r2SCAN meta-GGA run on beta-FeSi2, biaxial ε∥ = -3%, (100) plane finished: computed smallest direct gap = 0.939 eV; vs measured: unstrained FeSi2 (beta-FeSi2, Cmce): smallest direct gap = 0.89 eV (single crystal, 80 K, photoconductivity)
RS-DDH run on C20H19NO4 in P-1, -1.2% biaxial strain in the (010) plane finished: computed smallest direct gap = 3.869 eV
r2SCAN meta-GGA run on LiScZr2O6 in R3 finished: computed smallest direct gap = 4.914 eV
HSE06 hybrid DFT run on Mg3STe2 in Imm2 finished: computed smallest direct gap = 2.954 eV, hole mass (harmonic mean over directions) = 0.662 m_e
mTASK run on ZrW2Se8 in P-3m1 finished: computed smallest direct gap = 0.912 eV
DFT (PBEsol) run on NaHg2InS4 in Cm finished: computed smallest direct gap = 0.394 eV
DD-r2SCANH run on CaGa4O7 in C2/c, +1% uniaxial strain along [010] finished: computed smallest direct gap = 5.880 eV
DFT (PBEsol) run on Cs2Ca2PAs in P4mm, using the Cs2Sr2PAs cell parameters finished: computed smallest direct gap = 1.415 eV
HSE06+D3(BJ) run on C2H9N4O4As in Cc, under 0.5 GPa finished: computed smallest direct gap = 6.457 eV
DD-r2SCANH run on CsNa2SbSe4 in I-42m, +1.6% axial strain in the [100] direction finished: computed smallest direct gap = 3.438 eV
DFT-LDA run on C11H6ClO3P in P-1, under 4.5 GPa finished: computed smallest direct gap = 2.086 eV
MN12-SX run on Al2SeSCl2 in Pm, -2.4% axial strain in the [010] direction finished: computed smallest direct gap = 4.912 eV, hole mass (harmonic mean over directions) = 0.616 m_e, median energy of the optical transitions = 8.822 eV
HSE06+D3 run on GaBN2 in P-6m2, under 1 GPa finished: computed smallest direct gap = 3.124 eV
HSE06 hybrid DFT run on Zn3Hg2STe4 in R3m, using the Cd3Hg2STe4 cell parameters finished: computed smallest direct gap = 0.411 eV
evGW0@PBEsol run on wurtzite-kesterite Cu2ZnSiS4 finished: computed smallest direct gap = 2.736 eV; vs measured: Cu2ZnSiS4 (wurtz-stannite, Pmn21): smallest direct gap = 3.32 eV (300 K)
HSE06 hybrid DFT run on Bi2Si3O9 in P6_3/m, under 8 GPa finished: computed smallest direct gap = 4.960 eV
r2SCAN meta-GGA run on Cs2US4 in I4/mmm finished: computed smallest direct gap = 0.732 eV
rVV10 run on As2O3 in R3m, -3% uniaxial deformation along [1-100], cell otherwise fixed (remark: doubtful: it relaxed to a cell whose proportions differ from the given one's by over 8%) finished: computed smallest direct gap = 2.718 eV; vs measured: unstrained As2O3 (monoclinic, P21/c): band gap = 4.0 eV
r2SCANh run on SnBi4S7 in Cm finished: computed smallest direct gap = 0.932 eV
TASK run on Cs2AgCoCl6 in P-3m1 finished: computed smallest direct gap = 1.285 eV
M08-SO run on Mg2HgBeTe4 in P3m1 finished: computed smallest direct gap = 3.103 eV, median energy of the optical transitions = 7.104 eV
r2SCAN+D3(BJ) run on C12H10Cl2ZnN2O4 in P-1, -3% axial strain in the [100] direction (remark: doubtful: the cell isn't fully relaxed) finished: computed smallest direct gap = 2.880 eV
PBE0 run on Mg2BeCd2HgS6 in Pm finished: computed smallest direct gap = 3.384 eV
MS-PBEl run on SrCu2O4 in I41/a, +3.6% shear strain between [110] and [001] finished: computed smallest direct gap = 1.059 eV
HISS run on GaAlSb2 in P3m1 finished: computed smallest direct gap = 1.159 eV, hole mass (harmonic mean over directions) = 0.174 m_e
HLE16 run on C4MnNO5 in C2/c finished: computed smallest direct gap = 2.102 eV
HSE06 hybrid DFT run on B6NP5 in Pmm2, biaxial ε∥ = +1.5%, (001) plane finished: computed smallest direct gap = 1.668 eV, median energy of the optical transitions = 7.452 eV, energy relative to the unstrained cell = 6.176 meV/atom, mean in-plane stress, positive in tension = 6.270 GPa
r2SCAN+rVV10 run on Sn5Ge3O8 in P4mm, biaxial ε∥ = +1.5%, (001) plane finished: computed smallest direct gap = 0.866 eV
r2SCAN0 run on BaLa2O4 in Cmcm, +1.5% uniaxial strain along [100], other dimensions held finished: computed smallest direct gap = 5.134 eV
DFT (PBEsol) run on Ba4O2TeSe in Amm2, using the Sr4O2TeSe cell parameters finished: computed smallest direct gap = 1.407 eV
r2SCAN+D3(BJ) run on CH6N3O4Re in P-1, at 2 GPa finished: computed smallest direct gap = 3.587 eV
HSE06 hybrid DFT run on Mg2AgAuS4 in Cmmm finished: computed smallest direct gap = 1.194 eV